* CsCl-type CsI: PBE elastic constant C44 4.04 GPa, Poisson's ratio (Voigt–Reuss–Hill average) 0.266, longitudinal wave velocity of the polycrystalline aggregate 2.013 km/s, polycrystalline shear wave velocity 1.136 km/s, Debye characteristic temperature from elastic data 101.5 K; vs lab value: C44 6.28 GPa (single crystal, 300 K), Poisson's ratio 0.265 (isotropic value compiled from measured elastic data), longitudinal speed of sound 2.225 km/s (CsCl type, 286 K, Hill average from single-crystal constants, ultrasonic pulse), transverse speed of sound 1.276 km/s (CsCl type, 286 K, Hill average of single-crystal elastic constants, ultrasonic pulse), Debye temperature 126.2 K (CsCl structure, 0 K, from elastic constants, low-temperature limit)
* SnSbBr [P3m1]: LDA DOS within ~0.2 eV of EF 0.357 states/eV per atom, mean magnitude of the group velocity on the Fermi surface 3.092 10⁵ m/s
* BaLaAuSi3 [Amm2]: PBEsol DOS within ~0.4 eV of EF 0.489 states/eV per atom
* Cr3Si [Fm-3m]: vdW-DF2 (remark: doubtful) theoretical bandgap 0.0 eV; vs lab value: Cr3Si (A15, Pm-3n): band gap 0 eV (metallic, no gap)
* InGaSSe [P3m1], -1.5% biaxial strain in the (0001) plane: GLLB-SC electron effective mass m* 0.16 m₀
* SiGe [P63/mmc]: optB88-vdW ΔEf 0.5 eV/atom
* cubic KTaO3, +2.4% biaxial strain in the (111) plane: PBEsol strain energy per atom 15.72 meV per atom, average in-plane stress (tensile positive) 8.205 GPa
* Ag5Hg [P3m1]: PBE volume 19 A^3/atom
* Mo3VS8 [Imm2], +1.5% shear strain between [100] and [001]: vdW-DF theoretical bandgap 0.0 eV
* InGaZnO4 [R3m], +1.6% biaxial strain in the (0001) plane: PBE strain energy per atom 4.568 meV per atom, average in-plane stress (tensile positive) 3.646 GPa
* Fe2Ni5 [R-3m]: PBEsol DOS within ~0.2 eV of EF 1.381 states/eV per atom, spin polarisation near the Fermi level -55.32 %, maximum local spin moment 2.358 μB
* NiPdGe2 [Pmn21], -4.5% biaxial strain in the (001) plane: LDA volume 14 A^3/atom
* ordered Ge0.75Si0.25 [P-4m2], +2% uniaxial strain along [001]: PET-OMat-S (machine-learned potential) (remark: without LO-TO splitting) highest phonon wavenumber at q = 0 (without LO–TO splitting) 380 1/cm
* Zr3GeO8 [P-43m]: PBEsol (remark: without LO-TO splitting) highest phonon wavenumber at q = 0 (without LO–TO splitting) 726 1/cm
* cubic perovskite BaCrO3 [Pm-3m]: PBEsol (remark: not the ground state) volume 12 A^3/atom
* BiIr2NbS8 [Pmn2_1]: r2SCAN+rVV10 (remark: doubtful: it includes the strain energy of another functional's geometry) ΔEf -0.6 eV/atom
* LiZrNbCo [Pmm2]: PBE D_calc 6.543 g/cm³, nearest-neighbor distance averaged over all atoms 2.601 Å, lattice parameter a 2.929 Å, b 4.389 Å, lattice parameter c 9.873 Å, avg. NN distance at the Co site (11 neighbors) 2.740 Å
* CdMnTe2 [I-42d]: PBEsol (remark: not the ground state) magnetic moment per atom 1.3 μB per atom
* Sc2InAl2N5 [Immm], -1.5% uniaxial strain along [100]: PBEsol electron effective mass m* 0.65 m₀
* GeS, two-dimensional structure, +1.5% uniaxial strain along a shortest lattice vector: r2SCAN theoretical direct band gap 2.041 eV
* ordered TiSe0.5Te1.5, two-dimensional structure: PBE nearest-neighbor distance averaged over all atoms 2.681 Å, out-of-plane distance between the outermost atoms 3.682 Å, lattice parameter a 3.671 Å, b 6.369 Å, avg. NN distance at the Ti site (6 neighbors) 2.751 Å
* ordered PtS1.4Se0.6 [P3m1], P3m1 order with 10% unlike pairs: rev-vdW-DF2 configurational energy relative to the ordered P3m1 structure containing 20% unlike pairs 0.409 meV per atom
* ordered Ta0.25Nb0.75Se2 [P2/m], +0.75% uniaxial strain along [100]: PBEsol first-shell Nb bond distance (max.) 2.607 Å
* TiVO4, two-dimensional structure: PBEsol WF 6.2 eV
* Na4SrTe2F2 [P4/mmm]: r2SCAN+D3(BJ) electron effective mass m* 0.42 m₀
* ZrSi3O8 [P-4m2], +3% biaxial strain in the (001) plane, other dimensions held: PBEsol (remark: doubtful) hole effective mass mh* harmonically averaged over directions 1.890 m₀
* WTe2, sheet, -1.5% uniaxial strain along a shortest lattice vector: HSE06@PBE (remark: doubtful: the step to a band edge, which was taken from another method's bands, may not hold here) theoretical direct band gap 1.857 eV
* Mn2Co2N [Cmmm], +4.5% shear strain between [010] and [100]: HSE06 maximum local spin moment 2.872 μB
* InGa3Al2N6 [Cm], +2% uniaxial strain along [010]: r2SCAN volume 12 A^3/atom
* Mg3PdNi8 [P-4m2]: PBEsol ΔEf -0.2 eV/atom
* Mn2FeNi [P4/mmm]: MEAM (force field) volume 12 A^3/atom
* Hf2NbMo2C5 [I4/mmm]: PET-MAD-S 1.6 (machine-learned potential) Voigt–Reuss–Hill shear modulus 135.0 GPa, modulus of elasticity (Hill average) 344.5 GPa, elastic constant C11 428.2 GPa, elastic constant C12 236.3 GPa, elastic constant C13 98.69 GPa, elastic constant C33 578.5 GPa